First-principles data

* tin(II) sulfate (P21/m): HSE06 computed least direct gap 5.38 eV
* RhI2Br (C2/m): r2SCAN+D4 computed band gap 1.09 eV
* KGeIF2 (P21/m): r2SCAN+rVV10 volume 26.0 Å³/atom
* Lu2PbC (P63/mmc): r2SCAN+rVV10 volume 20.7 Å³/atom
* caesium lithium yttrium chloride (P-3m1): r2SCAN+rVV10 density 3.29 g/cm³, energy above competing phases 27 meV/atom, cohesive energy 4.05 eV/atom; vs lab value: Cs2LiYCl6 (Fm-3m): density = 3.31 g/cm³
* PdIBr (P21/c): HSE06 computed band gap 1.61 eV
* CuZnP (F-43m): r2SCAN density 5.96 g/cm³, energy above competing phases 71 meV/atom, cohesive energy 3.06 eV/atom
* Na2PdP2O7 (P-1): r2SCAN+rVV10 volume 14.0 Å³/atom; vs lab value: Na2PdP2O7 (C2/c): volume = 12.96 Å³/atom (diffraction)
* Cd2SiO4 (Fddd): r2SCAN mean electron mass 0.32 m_e
* TiNiSi-type YPdAl: r2SCAN spin polarisation of the current, negative for the minority spin 0.0 %, lowest plasma frequency of any direction 2.77 eV, highest plasma frequency of any direction 3.93 eV, resistivity times mean free path 19.8 10⁻¹⁶ Ω m², resistivity times mean free path, along the best axis 16.7 10⁻¹⁶ Ω m², resistivity times mean free path, along the worst axis 26.2 10⁻¹⁶ Ω m²
* Cs2Nb3Sn5Br (P-6m2): r2SCAN spin polarisation of the current, negative for the minority spin 5 %, lowest plasma frequency of any direction 0.09 eV, highest plasma frequency of any direction 3.97 eV, resistivity times mean free path 30.9 10⁻¹⁶ Ω m², resistivity times mean free path, along the best axis 20.6 10⁻¹⁶ Ω m², root-mean-square Fermi velocity 6.27 10⁵ m/s
* Sr6PdPt (Fm-3m): PBE net moment 0.00 μB/atom
* ThRhPd2 (P42/mmc): r2SCAN density 12.68 g/cm³, energy above competing phases 21 meV/atom, cohesive energy 5.80 eV/atom, states at Fermi level 0.50 per eV per atom
* LaTh2 (P4/nmm): r2SCAN computed band gap 0.00 eV
* ordered CuTe0.6Se0.4 (Pmmn): r2SCAN+rVV10 share of sunlight that a flat surface absorbs 55 %, plasmonic quality −ε1/ε2 at 633 nm 0.12, reflectance at 633 nm 39 %, transmittance of daylight through a film 10 nm thick 66 %, contrast of the reflectance between polarisations at 633 nm 49 points, ratio of the second-greatest to the greatest of the three principal plasma energies 0.89
* TcRh3 (P63/mmc): PBEsol phonon-limited resistivity at 300 K along the best direction 8.34 μΩ cm, ratio of the highest to the lowest resistivity by direction 1.94, phonon-limited resistivity at 77 K by Ziman's formula 1.16 μΩ cm, rise of the phonon-limited resistivity with temperature at 300 K 0.376 % per K, Drude lifetime of the electrons at 300 K 10.2 fs, plasma energy in PBEsol 6.95 eV
* YMg2Pt (Fm-3m): r2SCAN share of sunlight that a flat surface absorbs 47 %, plasmonic quality −ε1/ε2 at 633 nm 0.13, reflectance at 633 nm 54 %, transmittance of daylight through a film 10 nm thick 31 %
* La3CuSnO7 (P63): r2SCAN volume 14.9 Å³/atom
* Mg2SbI (I-42d): PBEsol change of the mean refractive index with pressure 13.99 10⁻³ per GPa, largest stress-optic coefficient 89.48 per TPa, largest acousto-optic figure of merit for longitudinal sound 13.74 10⁻¹⁵ s³/kg, largest Brillouin figure n⁷p²/ρv 275.7 10⁻⁹ m² s/kg
* Hg2AsCl (Pmma): r2SCAN+D4, averaged at 300 K mean hole mass 0.40 mₑ
* Mg6Al6As8S15 (P2/m): r2SCAN+rVV10 energy of formation -1.11 eV/atom
* Rh3InPb2 (P-6m2): r2SCAN+rVV10 net moment 0.00 μB/atom
* SrRhHgH (P-6m2): r2SCAN net moment 0.00 μB/atom
* AgIr2S4 (P2/m): r2SCAN energy of formation -0.33 eV/atom
* Mg2Pt (P4/mmm): r2SCAN density 6.72 g/cm³, cohesive energy 3.72 eV/atom, states at Fermi level 0.303 per eV per atom
* TlYTe2 (R-3m): r2SCAN computed least direct gap 1.67 eV
* MoIn5Se2 (P-3m1): r2SCAN+rVV10 spin polarisation of the current, negative for the minority spin 0.0 %, root-mean-square Fermi velocity 9.95 10⁵ m/s, lowest plasma frequency of any direction 0.63 eV, resistivity times mean free path 19.2 10⁻¹⁶ Ω m², resistivity times mean free path, along the best axis 12.9 10⁻¹⁶ Ω m², resistivity times mean free path, along the worst axis 536.8 10⁻¹⁶ Ω m²
* Y6WO12 (R-3): HSE06 volume 13.4 Å³/atom; vs lab value: volume = 13.48 Å³/atom (diffraction)
* BaCuGa3 (I4mm): r2SCAN, for the best-conducting or the mean polarisation energy of the lowest plasmon for the best-conducting or the mean polarisation 11.89 eV
* beta-antimony dioxide (C2/c): r2SCAN+rVV10 density 6.72 g/cm³, energy above competing phases -92 meV/atom, cohesive energy 4.40 eV/atom; vs lab value: SbO2 (phase not stated): density = 6.64 g/cm³ (artificial, from specific gravity), cohesive energy = 4.1853 eV per atom (0 K)
* 2H-molybdenum sulfoselenide (P63mc): r2SCAN+D4 energy of formation -0.87 eV/atom
* ScIr3B (Pm-3m): PBEsol with the coupling to phonons Sommerfeld coefficient γ 6.64 mJ/(mol K²)